cobalt nickel silicide (CoNiSi2) (Pmn2_1) was studied in r²SCAN, where its average DOS within approximately ±0.2 eV of the Fermi level equals 0.315 states/eV per atom. MoAlB MAB phase was studied in r²SCAN, where its a-axis lattice constant equals 3.207 Å, its b-axis lattice constant equals 13.97 Å, its cell parameter along the c axis equals 3.099 Å, its mass density equals 6.401 g/cm3, its average nearest-neighbor distance equals 2.156 Å and its shortest nearest-neighbor distance equals 1.813 Å. In experiments on MoAlB (Cmcm), a = 3.21, b = 13.98, c = 3.1 Å (polycrystal, XRD, on the paper's own axes) and the density is 6.373 g/cm³.